{"compound": "As1 Mn4 Rb1 Te3", "space_group": "Cmcm, no. 63", "method": "r²SCAN+rVV10", "formation energy from the elements [eV/atom]": -0.7}
{"compound": "Ba3 Ge2 O4 Te3", "space_group": "R3m, no. 160", "method": "G0W0@r²SCAN, before the exciton", "calculated QP gap E_g (G₀W₀, no e–h interaction) [eV]": 3.09}
{"compound": "Pt2 Se1 Te2", "space_group": "R-3m, no. 166", "method": "r²SCAN+rVV10", "net magnetic moment μ [μB per atom]": 0.0}
{"compound": "Cs2 P4 S11", "space_group": "P1, no. 1", "method": "r²SCAN+rVV10", "atomic volume [Å3/atom]": 26}
{"compound": "Cr1 F6 K1 Ni1", "space_group": "F-43m, no. 216", "method": "DFT-r2SCAN", "calculated VBM–CBM gap [eV]": 2.8}
{"compound": "MnPt3Zn2", "space_group": "P4/mmm", "method": "DFT-PBE", "atomic volume [Å3/atom]": 15}
{"compound": "B4 Co1 Ni3 Tm1", "space_group": "Pmn2₁, no. 31", "method": "DFT-PBE", "modulus of rigidity (G) [GPa]": 82, "Young's modulus [GPa]": 220}
{"compound": "wurtzite-derived zinc antimony nitride", "method": "DFT-PBE", "calculated VBM–CBM gap [eV]": 0.2, "measured": "Zn2SbN3 (alloy, P63mc): band gap = 1.55 eV (film, 4.25 K, near-band-edge photoluminescence)"}
{"compound": "potassium hexafluorovanadate(V)", "space_group": "Fm-3m, no. 225", "method": "r²SCAN+U", "mass density [g/cm³]": 1.95}
{"compound": "Cu1 Fe4 O8 Zn1", "space_group": "R3m, no. 160", "method": "DFT-r2SCAN", "formation energy from the elements [eV/atom]": -1.5}
{"compound": "Ni3 O4 Rb1", "space_group": "P4/mmm, no. 123", "method": "r²SCAN+rVV10", "mass density [g/cm³]": 4.40, "decomposition energy (negative if stable) [meV per atom]": 190, "cohesion energy [eV/atom]": 4.46}
{"compound": "I1 La1 Si1", "space_group": "P-3m1, no. 164", "method": "DFT-HSE06", "calculated VBM–CBM gap [eV]": 0.0}
{"compound": "Bi1 Cs1 Te2", "space_group": "R-3m, no. 166", "method": "r²SCAN+rVV10", "mass density [g/cm³]": 6.14, "decomposition energy (negative if stable) [meV per atom]": -30, "cohesion energy [eV/atom]": 2.83}
{"compound": "chloryl fluoride", "space_group": "P2₁2₁2₁, no. 19", "method": "r²SCAN+rVV10", "net magnetic moment μ [μB per atom]": 0.0}
{"compound": "B2 Ru2 Sc1", "space_group": "I4/mmm, no. 139", "method": "DFT-r2SCAN", "atomic volume [Å3/atom]": 13}
{"compound": "C14 WBe₂", "method": "DFT-PBE", "bulk modulus K [GPa]": 219}
{"compound": "calcium nitride", "space_group": "P-3m1, no. 164", "method": "a fit to the RPA's screening (on r²SCAN's bands)", "screening wavenumber [Å⁻¹]": 1.32}
{"compound": "calcium zirconium borate", "space_group": "P6₃/m, no. 176", "method": "DFT-r2SCAN", "net magnetic moment μ [μB per atom]": 0.0}
{"compound": "potassium manganese chloride", "space_group": "Imma, no. 74", "method": "a study of an altermagnet's splitting in HSE06 (with r²SCAN+rVV10's k-mesh correction)", "mean altermagnetic spin-splitting energy calculated with the HSE06 hybrid functional [eV]": 0.008}
{"compound": "LiBeSb", "space_group": "P63mc", "method": "DFT-HSE06", "formation energy from the elements [eV/atom]": -0.3}
{"compound": "Mn1 Ni1 Zn1", "space_group": "I4mm, no. 107", "method": "DFT-r2SCAN", "formation energy from the elements [eV/atom]": -0.2}
{"compound": "LiSO3F", "space_group": "C2/m", "method": "DFT-r2SCAN", "electronic contribution to the dielectric constant from r2SCAN": 2.07}
{"compound": "K2 Pd1 Se2", "space_group": "Immm, no. 71", "method": "DFT-r2SCAN", "formation energy from the elements [eV/atom]": -1.1}
{"compound": "H1 Hf1 N1 O1", "space_group": "Pnma, no. 62", "method": "r²SCANh", "calculated smallest direct gap [eV]": 4.36, "calculated electronic band gap E_g with SOC included [eV]": 4.20, "mass density [g/cm³]": 9.31}